Compound, Space group, System, measured, Functional, Mean atomic volume [Å³/atom]
ZnAlPS, R3m, -, -, DFT (PBEsol), 19.8
Mg2P2Zn, P3m1, -, -, DFT (r2SCAN), 18.3
CuMoTi2, P4/mmm, -, -, DFT (r2SCAN), 15.1
Zn3BeS4, I-42m, -, -, r2SCAN+rVV10, 18.0
Cu4MgNd, F-43m, -, -, DFT (r2SCAN), 16.0
Y2IrGa, P21/m, -, -, DFT (r2SCAN), 22.5
HgLiO4V, Cmcm, -, -, r2SCAN+U, 13.1
rutile O2Ru, -, -, volume 10.45 Å³/atom (diffraction), DFT (r2SCAN), 10.5
Li4Mn5Ni3O16, P2/m, -, -, r2SCAN+U, 9.7
alpha-AlCe3, -, -, volume 29.27 Å³/atom (diffraction), DFT (r2SCAN), 26.4
CsNi4Sb2, R-3m, -, -, DFT (r2SCAN), 20.6
TiSe3, P21/m, -, -, vdW-DF3-opt2, 21.0
AlHoO3, Pnma, -, volume 10.16 Å³/atom (diffraction), r2SCANh, 10.0
Bi2O6Sr, P-31m, -, volume 15.77 Å³/atom (diffraction), hybrid DFT (HSE06), 15.9
La6Si2Zn, Immm, -, -, DFT (r2SCAN), 30.4
LaO3Y, Ibca, -, -, hybrid DFT (HSE06), 16.5
Gd7O26Ti8, P1, -, -, r2SCAN+U, 13.0
AlCo3Si5, Imm2, -, -, DFT (r2SCAN), 12.9
CdF2, P42/mnm, -, CdF2 (Fm-3m): volume 13.03 Å³/atom (diffraction), r2SCAN0, 15.0
double perovskite Bi2MnNiO6, P2_1/c, -, -, r2SCAN+rVV10, 11.4
Ni3Zn9Zr, C2/m, -, -, DFT (r2SCAN), 13.6
As3Sn4, R3m, -, As3Sn4 (R-3m): volume 24.76 Å³/atom (diffraction), r2SCAN+rVV10, 25.6
Ba3CaSi2, P21/m, -, -, optB86b-vdW, 34.3
Al4GeS7, Pmn21, -, -, DFT (r2SCAN), 23.9
Ba3O6Sc2, I4/mmm, -, -, hybrid DFT (HSE06), 16.7
YMgGa, P-62m, -, "volume 22.47 Å³/atom (293 K, diffraction)", DFT (r2SCAN), 22.4
Ti2MoPb, Fm-3m, -, -, DFT (r2SCAN), 17.6
AsNaO6Te, P-31c, -, -, DFT (r2SCAN), 12.4
CaY2Te4, P2/m, -, -, r2SCAN+rVV10, 34.2
Cr4FeMgO8, F-43m, -, -, r2SCAN+U, 10.5
MoO4Sn, I4_1md, -, -, DFT (r2SCAN), 11.8
FeGe2Nd, Cmcm, NM calculation, -, DFT (r2SCAN), 18.7